Simulation summary

molybdenum ditelluride, nanosheet by PBE (remark: without LO-TO splitting) => highest optical phonon frequency at Γ 285 1/cm
rock-salt InN (space group Fm-3m), -0.75% biaxial strain in the (001) plane by PBEsol (remark: without LO-TO splitting) => highest optical phonon frequency at Γ 303 1/cm; vs expt.: InN (F-43m): highest zone-centre phonon 457 cm⁻¹ (film, Raman scattering)
BaBrI (space group F-43m, No. 216), on the lattice of BaClI by PBE+D3 (remark: without LO-TO splitting) => highest optical phonon frequency at Γ 103 1/cm
V3Fe (space group Fm-3m) by PBEsol (remark: without LO-TO splitting) => highest optical phonon frequency at Γ 308 1/cm